{"formula": "Co₃Cr₄O₆F₆", "sg": "No. 217", "xc": "PBE+U", "volume [Å³ per atom]": 14.4}
{"formula": "HfTi3O8", "sg": "C2/m", "case": "-1.5% uniaxial strain along [010]", "xc": "DFT-PBEsol", "hole mass (harmonic mean over directions) [m_e]": 3.374, "energy relative to the unstrained cell [meV/atom]": 3.109, "uniaxial stress, positive in tension [GPa]": -5.994}
{"formula": "SrBaHf₂O₆", "sg": "No. 123", "xc": "MACE-MPA-0 (machine-learned potential)", "volume [Å³ per atom]": 14.5}
{"formula": "dreyerite (bismuth vanadate)", "case": "+2.4% (001) biaxial strain", "xc": "DFT-PBE", "volume [Å³ per atom]": 15.3, "lab value": "unstrained BiVO4 (I41/amd): volume 14.63 Å³/atom (diffraction)"}
{"formula": "51R-silicon carbide", "xc": "DFT-PBE", "lattice constant a [Å]": 3.095, "lattice constant c [Å]": 129.1, "density [g/cm³]": 3.172, "mean distance to the nearest neighbour [Å]": 1.895, "shortest distance from Si to its first shell of neighbours [Å]": 1.894, "longest distance from Si to its first shell of neighbours [Å]": 1.904, "lab value": "a = 3.08, c = 129 Å (51R), density 3.218 g/cm³ (51R, 300 K)"}
{"formula": "Zn2AsH", "sg": "P4/mmm", "xc": "DFT-PBE", "remark": "without LO-TO splitting", "top optical phonon [cm⁻¹]": 559}
{"formula": "TiMoC₂", "sg": "No. 166", "case": "+2.4% strain along [0001], no Poisson relaxation", "xc": "DFT-r2SCAN", "density of states within about 0.2 eV of the Fermi level [states/eV per atom]": 0.319, "mean Fermi velocity [10⁵ m/s]": 5.251, "energy relative to the unstrained cell [meV/atom]": 10.09, "uniaxial stress, positive in tension [GPa]": 13.18}
{"formula": "AuNi₃Sn₄", "sg": "No. 10", "xc": "DFT-PBEsol", "mean distance from the Ni site to its 8 nearest neighbours [Å]": 2.605}